{"formula": "LiCdTeI", "sg": "R3m", "xc": "r2SCAN", "atomic volume [Å^3/atom]": 34.6}
{"formula": "Ga3CdCa", "sg": "F222, No. 22", "xc": "PBEsol+D3(BJ)", "atomic volume [Å^3/atom]": 19.6}
{"formula": "Ti2VSiC4", "sg": "P3m1, No. 156", "case": "-1.5% strain applied along the [11-20] axis", "xc": "HSE06", "atomic volume [Å^3/atom]": 11.7}
{"formula": "IrLiSe2", "sg": "R-3m, No. 166", "case": "-3% biaxial strain parallel to (11-20)", "xc": "r2SCAN", "atomic volume [Å^3/atom]": 17.9}
{"formula": "Sn2Ge3SeTe4", "sg": "Imm2", "xc": "SOGGA", "atomic volume [Å^3/atom]": 26.5}
{"formula": "Na3PS3", "sg": "R3m", "xc": "SevenNet-l3i5 (machine-learned potential)", "atomic volume [Å^3/atom]": 23.4}
{"formula": "Tl2S", "sg": "P-3m1", "xc": "optB86b-vdW", "remark": "doubtful: it relaxed to a cell whose proportions differ from the given one's by over 8%", "atomic volume [Å^3/atom]": 30.4, "lab value": "volume 28.71 Å³/atom (diffraction)"}
{"formula": "Hf2Zr2Co4ZnCd", "sg": "C2", "xc": "PBEsol", "atomic volume [Å^3/atom]": 15.7}